DFT results

Compound & Space group & expt. & Method & Shear modulus [GPa] & Young's modulus [GPa] \\
\hline
FeSi & P6/mmm & FeSi (P213): shear modulus = 116.5 GPa (ultrasonic interferometry with synchrotron X-rays), Young's modulus = 312 GPa (polycrystal, 273 K, flexural resonance) & DFT (r2SCAN) & 99 & 244 \\
TlAl$_{7}$Cr$_{7}$SnSb$_{8}$O$_{48}$ & P1, no. 1 & - & r²SCAN+U & 106 & 276 \\
Cs$_{2}$Ba$_{2}$SrO$_{4}$ & R3m, no. 160 & - & r²SCAN+rVV10 & 16 & 42 \\
LiCa$_{4}$B$_{3}$N$_{6}$ & Im-3m, no. 229 & - & DFT (r2SCAN) & 53 & 132 \\